DFT results

| crystal | symmetry | system | method | result | experiment |
|---|---|---|---|---|---|
| KCrS2 | R-3m | start: HSE06 | spin-polarised G₀W₀@HSE06 | separation between the conduction band edge and the lowest unoccupied d level in G₀W₀ starting from HSE06 0.00 eV | - |
| AgAl3S5 | P1 | - | r2SCAN+rVV10 | ρ_calc 3.07 g/cm³; decomposition energy (negative if stable) 20 meV atom⁻¹; E_coh per atom 4.39 eV atom⁻¹ | - |
| Mg13Ni2Pb2 | Immm | - | r²SCAN | volume 21.4 Å^3/atom | - |
| RbAuTe | P2_13 | - | r2SCAN+rVV10 | calculated VBM–CBM gap 0.71 eV | - |
| ikunolite (Bi4S3) | R-3m | - | r2SCAN+rVV10 | formation energy -0.28 eV atom⁻¹ | - |
| Cr2V3Se6 | C2/m | - | r²SCAN | site magnetic moment (max.) 2.89 μB; magnetization 0.00 T; ferromagnetic stabilization energy relative to the lowest competing magnetic order -59 meV per magnetic atom | - |
| Y2Cr2O7 | I4_1/a | - | r2SCAN+U | ρ_calc 5.32 g/cm³; decomposition energy (negative if stable) 38 meV atom⁻¹ | - |
| MgHg2 | I4/mmm | compare: mixture | RPBE | electronic band gap from the Hammer–Hansen–Nørskov (RPBE) functional 0.00 eV | band gap = 0 eV (tI6 (MoSi2), a metal, no gap) |
| Mg2Ni4GaBi | P4/mmm | - | r²SCAN | volume 14.0 Å^3/atom | - |
| (C2H6O)2(Br2) | C2 | - | r2SCAN+D4 | volume 11.6 Å^3/atom | - |
| AgTe3 | P2_1/c | - | r²SCAN | volume 32.3 Å^3/atom | AgTe3 (R3m): volume = 28.44 Å³/atom (diffraction) |
| Ag4WO4 | F-43m | - | r²SCAN | volume 19.8 Å^3/atom | - |
| TaVW | I4mm | - | r²SCAN | volume 15.7 Å^3/atom | - |
| Ba2Cu9S8 | Immm | treated as non-magnetic | r²SCAN | formation energy -0.69 eV atom⁻¹ | - |
| TlPd2O4 | I41/a | - | GGA-PBE | volume 12.6 Å^3/atom | - |
| Li2TaN2F | Pmmn | - | r²SCAN | volume 9.7 Å^3/atom | - |
| HfTaVO6 | P312 | - | GGA-PBE | ρ_calc 8.03 g/cm³; decomposition energy (negative if stable) 55 meV atom⁻¹; E_coh per atom 7.13 eV atom⁻¹ | - |
| Li2Fe3O5 | P1 | - | r2SCAN+U | decomposition energy (negative if stable) 25 meV atom⁻¹ | - |
| gamma-CuCl | - | - | r²SCAN | volume 19.2 Å^3/atom | volume = 19.90 Å³/atom (diffraction) |
| Y2Te3 | Fddd | - | HSE | calculated VBM–CBM gap 1.29 eV | - |
| KCdCl3 | Pnma | - | r2SCAN+rVV10 | calculated smallest direct band-gap energy Eg,dir 4.44 eV | - |
| CaMgSi | Pnma | - | r²SCAN | volume 22.7 Å^3/atom | volume = 22.68 Å³/atom (100 K, diffraction) |
| IrVO4 | P2_1 | - | HSE | calculated VBM–CBM gap 1.27 eV | - |
| KLaAl2Si2 | P-3m1 | - | r²SCAN | ρ_calc 3.10 g/cm³; E_coh per atom 3.93 eV atom⁻¹; N(EF) 0.29 per eV per atom | - |
| EuRu2Ge2 | Fddd | - | r²SCAN | ρ_calc 8.34 g/cm³; decomposition energy (negative if stable) 40 meV atom⁻¹; E_coh per atom 5.07 eV atom⁻¹; N(EF) 0.49 per eV per atom | - |
| GdIr2Ge2 | I4/mmm | - | r²SCAN | formation energy -0.82 eV atom⁻¹ | - |
| MoF3 | P6_3/mcm | - | r2SCAN+U | calculated VBM–CBM gap 4.81 eV | - |
| CuHg2GaTe4 | I-42m | - | r²SCAN | volume 31.2 Å^3/atom | - |
| 1T-MnO2 | - | - | HSE | calculated VBM–CBM gap 3.38 eV | MnO2 (P42/mnm): band gap = 0.26 eV (powder) |
| Lu2CuO4 | I4/mmm | - | r²SCAN | formation energy -2.90 eV atom⁻¹ | - |
| Tl3TaO4 | P6_3 | - | HSE | volume 27.8 Å^3/atom | - |
| PbTaO4 | C2 | - | r2SCAN+rVV10 | volume 13.8 Å^3/atom | - |